Calculated properties

When In3Al4P4Sb3 [R3m] is calculated with DFT-PBEsol, the E_f is -0.18 eV/atom. When intermetallic Zr5Sn [Cmmm] is calculated with DFT-PBEsol, the E_f is -0.28 eV/atom. When Ca4Bi6O13 [Amm2] is calculated with MS-PBEl (remark: doubtful: it includes the strain energy of another functional's geometry), the E_f is -1.74 eV/atom. We ran r²SCAN+D3(BJ) on LiGe2H3O5 [P1] (remark: doubtful: it includes the strain energy of another functional's geometry) and found that its E_f is -1.30 eV/atom. We ran DFT-HSE06 on manganese cobalt silicide (MnCoSi4) [P4/mmm] and found that its E_f is -0.05 eV/atom. We ran PET-OMat-S (machine-learned potential) on MnSb2 (manganese diantimonide) [Pnnm] and found that its E_f is -0.01 eV/atom. When BP [R-3m] is calculated with MS2, the E_f is -0.42 eV/atom. In experiments on BP (cubic, F-43m), the formation enthalpy is -27.6 kcal/mol (298 K). We ran DFT-r2SCAN on BeZnTeSe [Pmc21] and found that its E_f is -0.64 eV/atom. We ran DFT-r2SCAN on RbLi2As [R-3m] and found that its E_f is -0.72 eV/atom. When cesium sodium lithium fluoride (Cs2Na3LiF6) [C2] is calculated with DFT-HSE06 (remark: doubtful: it includes the strain energy of another functional's geometry), the E_f is -2.78 eV/atom. We ran MACE-MPA-0 (machine-learned potential) on Cu2HgSnSeTe3 [Cm] and found that its E_f is -0.21 eV/atom. When BaMgCu [P4/nmm] is calculated with DFT-PBEsol, the E_f is -0.01 eV/atom. When intermetallic MgNi3Sc4 [Im-3m] is calculated with TPSS, the E_f is -0.26 eV/atom. When lanthanum scandium indium nitride (LaScInN3) [Imm2] is calculated with PET-OMat-S+D3(BJ) (machine-learned potential) (remark: doubtful: it relaxed to a cell whose proportions differ from the given one's by over 8%), the E_f is -1.07 eV/atom. When indium gallium aluminum nitride (InGa3AlN5) [R3m] is calculated with DFT-PBEsol, the E_f is -0.58 eV/atom. When intermetallic AgCo2Al3 [P4/mmm] is calculated with DFT (LDA), the E_f is -0.48 eV/atom. We ran DFT-PBEsol on Zr2V2C3Si [Imm2] and found that its E_f is -0.25 eV/atom. When hafnium tantalum vanadium carbide (HfTa2VC3) [R3m] is calculated with DFT (LDA) (remark: doubtful: it includes the strain energy of another functional's geometry), the E_f is -0.62 eV/atom. We ran vdW-DF-C09 on In2AlSbAs2 [P3m1] (remark: doubtful: it includes the strain energy of another functional's geometry) and found that its E_f is -0.17 eV/atom. We ran PET-OMAD-S (machine-learned potential) on TiWGeSi3 [P4mm] and found that its E_f is -0.39 eV/atom. We ran DFT-r2SCAN on cesium gold copper telluride (CsAuCuTe2) [Cmme] and found that its E_f is -0.49 eV/atom. We ran rVV10 on As3PTe6 [Cm] and found that its E_f is 0.04 eV/atom. When yttrium scandium gold silicide (Y3Sc3AuSi2) [P-62m] is calculated with DFT-r2SCAN, the E_f is -0.69 eV/atom. When intermetallic MoAu2Cu [P4/mmm] is calculated with DFT-HSE06, the E_f is 0.16 eV/atom. When MgTl2SiTe4 [I-42m] is calculated with SCAN+rVV10, the E_f is -0.40 eV/atom. We ran DFT-r2SCAN on Pb2GeSi9 [P3m1] and found that its E_f is 0.23 eV/atom. We ran vdW-DF on intermetallic Mg2ScZn6 [P6/mmm] and found that its E_f is -0.26 eV/atom. When potassium strontium magnesium sulfide (K2SrMg2S4) [C2/m] is calculated with DFT-r2SCAN, the E_f is -1.75 eV/atom. When CaZrCo2 [P4/mmm] is calculated with vdW-DF-cx (remark: doubtful: it includes the strain energy of another functional's geometry), the E_f is -0.04 eV/atom. When CrB-type strontium monosilicide is calculated with MACE-MPA-0 (machine-learned potential), the E_f is -0.48 eV/atom. Experiment gives it a formation enthalpy of -103.4 kJ/mol (powder, 298 K, Knudsen effusion mass spectrometry and weight loss). When In4P3Sb [P3m1] is calculated with DFT (LDA), the E_f is -0.13 eV/atom. When Sr2MgAu [Amm2] is calculated with MS-B86bl (remark: doubtful: it includes the strain energy of another functional's geometry), the E_f is -0.40 eV/atom.